First-principles data

[PET-MAD-S 1.6 (machine-learned potential)] Pb2Cd2Se2TeS (P4/mmm): volume = 27.1 Å3/atom
[PET-MAD-S 1.6 (machine-learned potential)] Rb2Cs2PI (R-3m): isotropic shear modulus μ (Hill approximation) = 3.07 GPa, isotropic Young's modulus in the Voigt–Reuss–Hill (VRH) scheme = 8.18 GPa, elastic tensor component C11 = 13.38 GPa, elastic tensor component C12 = 7.73 GPa, elastic tensor component C13 = 5.72 GPa, elastic tensor component C33 = 9.80 GPa
[SevenNet-l3i5 (machine-learned potential)] Ni2Cu3Al5 (P4/mmm) (remark: doubtful: it relaxed to a cell whose proportions differ from the given one's by over 8%): lowest zone-center optical phonon frequency (negative if imaginary) = 51.71 1/cm
[PBEsol+D3] InAlSb2 (R3m): lowest zone-center optical phonon frequency (negative if imaginary) = 37.82 1/cm
[DFT-PBEsol] Pb2ZrTiO6 (P2_1/c): lattice parameter a = 8.077 Å, unit cell dimension b = 5.672 Å, c = 5.653 Å, mass density = 8.329 g/cc, ⟨d_NN⟩ = 2.110 Å, angle between the a and c axes of the conventional cell = 90.26 deg
[DFT-PBE] Nb2AsP (Cm), +1.6% uniaxial strain along [100]: lattice parameter a = 12.26 Å, unit cell dimension b = 3.396 Å, c = 10.19 Å, mass density = 7.144 g/cc, ⟨d_NN⟩ = 2.567 Å, shortest Nb–neighbor distance in the first coordination shell = 2.539 Å
[DFT-PBE] Zr12MnCoTe4 (P-62m) (remark: doubtful: it includes the strain energy of another functional's geometry): ΔE_f = -0.53 eV per atom
[DFT (LDA)] wurtzite InP: volume = 24.9 Å3/atom [lab value: InP (F-43m): volume 25.41 Å³/atom (diffraction)]
[GFN1-xTB (tight binding)] In5GaN6 (R3): bulk modulus B_0 = 80 GPa
[r2SCAN+D3(BJ)] WMoS4 (Cm), -3.6% isotropic strain within the (100) plane: computed E_gap = 1.24 eV [lab value: unstrained WMoS4 (alloy, P63/mmc): band gap 1.4 eV (photoluminescence at ambient conditions)]
[AM05] Mg2CdZnO4 (P4mm): effective mass of electrons = 0.25 m_e
[DFT-PBEsol] HfMoN2 (P-6m2): density of electronic states g(E) within roughly 0.2 eV on either side of the Fermi level = 0.612 states/eV per atom
[PET-OMAD-S (machine-learned potential)] WMoSe6 (P4/mmm) (remark: without LO-TO splitting): highest Γ-point phonon frequency = 264 1/cm
[DFT-PBE] Pb2BiTaO6 (P4/mmm) (remark: doubtful: it includes the strain energy of another functional's geometry): ΔE_f = -1.50 eV per atom
[PET-OMat-S (machine-learned potential)] RuCuAl (Imma): lowest zone-center optical phonon frequency (negative if imaginary) = -90.22 1/cm
[DFT-PBE] BaYCu2O5 (P4/mmm), -0.75% biaxial strain in the (001) plane: density of electronic states g(E) within roughly 0.2 eV on either side of the Fermi level = 0.493 states/eV per atom, average in-plane normal stress (+ tensile, − compressive) = -2.412 GPa